Calculated properties

Q: What does r²SCAN+SOC give for the Pb₇Se₆Te(001) surface (C2/m) (9.6 Å thin film)?
A: The ionization potential is 4.65 eV.

Task: estimate the TPSS result for the (010) surface of OsBiSe (P21/c) (12.8 Å film).
Answer: ionization potential 4.46 eV

Task: estimate the r2SCAN result for the (0001) surface of Li3As (P63/mmc) (15.6 Å film).
Answer: ionization potential 3.08 eV

Task: estimate the r²SCAN+rVV10 result for the (110) surface of Rb2KCoH6 (Fm-3m) (11.7 Å film).
Answer: ionization potential 2.88 eV

Task: estimate the r2SCAN result for the (10-10) surface of SnSiGe2 (P-3m1) (7.1 Å film, hydrogen-capped).
Answer: ionization potential 4.61 eV

Task: estimate the r2SCAN result for the Ag₂CdGeSe₃Te(010) surface (Cm) (16.8 Å thin film).
Answer: ionization potential 5.75 eV

Task: estimate the OFR2 result for the (100) surface of SrTiO3 (P21/m) (21.5 Å film).
Answer: ionization potential 5.27 eV
Measurements on SrTiO3 (cubic perovskite, Pm-3m) find an ionisation energy of 7.5 eV ((001) face, photoelectron spectroscopy).

Task: estimate the HSE06 result for a (001) surface slab of VSiO₃ (around 10 Å in thickness, indices relative to the ordered structure's axes, outermost O exchanged for Se).
Answer: ionization potential 5.48 eV

Task: estimate the rVV10 result for a sheet of MoO2Cl2 (Cc) (2 layers).
Answer: ionization potential 8.05 eV

Q: What does PBEsol give for the GaAlN₂(010) surface (Pna2₁) (9.4 Å thin film)?
A: The ionization potential is 5.90 eV.

Task: estimate the HSE06 result for the Hg₅S₂Te₃(100) surface (I4̄m2) (4.4 Å thin film) (remark: doubtful: the cells may differ in a second way, such as a distortion that only some of them made, so their differences needn't come from the stated change).
Answer: ionization potential 5.48 eV

Q: What does r2SCAN give for the SnGe₂(001) surface (I4₁/amd) (18.0 Å thick hydrogen-passivated film)?
A: The ionization potential is 4.45 eV.